{"compound": "SrMnGe", "space_group": "P4/nmm", "system": "ε = +2% along [001], all other strain components zero", "method": "AM05", "calculated band gap E_g [eV]": 0.00}
{"compound": "CsKBr2", "space_group": "R-3m", "system": "at 2 GPa", "method": "r²SCAN+SOC", "volume [Å³ per atom]": 37.6}
{"compound": "Zr4MoPd", "space_group": "P4/mmm", "method": "vdW-DF3-opt1", "N(E) within ~0.2 eV of E_F [states/eV per atom]": 1.225}
{"compound": "Sn2Si3Ge3", "space_group": "Pm", "system": "-1% uniaxial strain along [001]", "method": "LDA", "total energy per atom referenced to zero strain [meV/atom]": 0.868, "uniaxial normal stress (compression negative) [GPa]": -1.040}
{"compound": "Ta2Mn2Ir3Rh", "space_group": "Fmmm", "method": "r²SCAN", "remark": "doubtful: it relaxed to a cell whose proportions differ from the given one's by over 8%", "bulk elastic modulus [GPa]": 239}
{"compound": "CdZn3S4", "space_group": "P-4m2", "method": "HSE06", "calculated band gap E_g [eV]": 2.90, "measured": "Cd0.25Zn0.75S (alloy, P63mc): band gap = 3.2 eV (film, optical absorption)"}
{"compound": "trichloroborane (BCl3)", "space_group": "P63/m", "system": "at p = 4 GPa", "method": "r²SCAN+D3(BJ)", "volume [Å³ per atom]": 20.0, "measured": "BCl3 (P63/m) at ambient pressure: volume = 26.21 Å³/atom (diffraction)"}
{"compound": "W8Al3C", "space_group": "P422", "method": "MACE-MPA-0 (machine-learned potential)", "shear modulus (VRH average) [GPa]": 93.67, "Young's modulus (Voigt–Reuss–Hill average) [GPa]": 256.4, "maximum zone-centre phonon frequency ω_max of the modelled cell [1/cm]": 490.6, "Poisson's ratio (Voigt–Reuss–Hill average)": 0.369, "isotropic aggregate V_P [km/s]": 5.485, "transverse sound velocity v_t of the polycrystalline aggregate [km/s]": 2.500}
{"compound": "Sr2ScWS3O3", "space_group": "Cm", "method": "OFR2", "volume [Å³ per atom]": 17.6}
{"compound": "Sn5C3", "space_group": "R3m", "method": "r²SCAN", "enthalpy of formation [eV atom⁻¹]": 0.64}
{"compound": "RbMgAgTe2", "space_group": "I-4m2", "method": "r²SCAN", "remark": "without LO-TO splitting", "highest phonon wavenumber at q = 0 (without LO–TO splitting) [1/cm]": 251}
{"compound": "Mo6AlGe", "space_group": "Pm-3", "method": "LDA", "bulk elastic modulus [GPa]": 265}
{"compound": "CaPdGa2Si", "space_group": "I4mm", "method": "HSE06", "volume [Å³ per atom]": 18.6}
{"compound": "InGa2Ge", "space_group": "Pmmm", "method": "r²SCAN", "volume [Å³ per atom]": 20.8}
{"compound": "SnGe2S6", "space_group": "C2/c", "system": "cell parameters taken from SnGe2Se6", "method": "HSE12", "calculated band gap E_g [eV]": 3.03}
{"compound": "Sc3GaSi2", "space_group": "Immm", "method": "PBEsol", "volume [Å³ per atom]": 18.1}
{"compound": "gallium(III) phosphide (GaP)", "space_group": "P42/mnm", "method": "optB88-vdW", "volume [Å³ per atom]": 21.9, "measured": "GaP (F-43m): volume = 20.24 Å³/atom (diffraction)"}
{"compound": "Ti3Fe2Zn", "space_group": "P4/mmm", "system": "at 2.5 GPa", "method": "HSE06", "remark": "without LO-TO splitting", "highest phonon wavenumber at q = 0 (without LO–TO splitting) [1/cm]": 376}
{"compound": "CdIn4P4Se", "space_group": "R3m", "method": "HSE06", "calculated lowest direct bandgap [eV]": 1.234}
{"compound": "Fr2KAsH2F4", "space_group": "I4/mmm", "method": "PBEsol", "m_h* (harmonic average over directions) [m0]": 0.822, "shear modulus (VRH average) [GPa]": 15.47, "Young's modulus (Voigt–Reuss–Hill average) [GPa]": 39.38, "second-order elastic constant C11 [GPa]": 53.80, "second-order elastic constant C12 [GPa]": 27.78}
{"compound": "La2SH4", "space_group": "R-3m", "method": "DSH", "calculated band gap E_g [eV]": 3.27}
{"compound": "iron disilicide (FeSi2)", "space_group": "P4/mmm", "method": "HSE06", "enthalpy of formation [eV atom⁻¹]": -0.04, "measured": "formation enthalpy = -77.8 kJ/mol (tetragonal)"}
{"compound": "TiAlN2", "space_group": "P4/mmm", "method": "SCAN", "N(E) within ~0.4 eV of E_F [states/eV per atom]": 0.265}
{"compound": "YAu2Ga2", "space_group": "I4/mmm", "method": "r²SCAN", "N(E) within ~0.2 eV of E_F [states/eV per atom]": 0.432, "direction-averaged ω_p [eV]": 6.062, "basal-plane Drude plasma energy ħω_p [eV]": 6.541, "ω_p ∥ c [eV]": 4.965, "⟨ρλ⟩ (orientational average) [10⁻¹⁶ Ω m²]": 11.41, "in-plane ρλ product [10⁻¹⁶ Ω m²]": 9.926}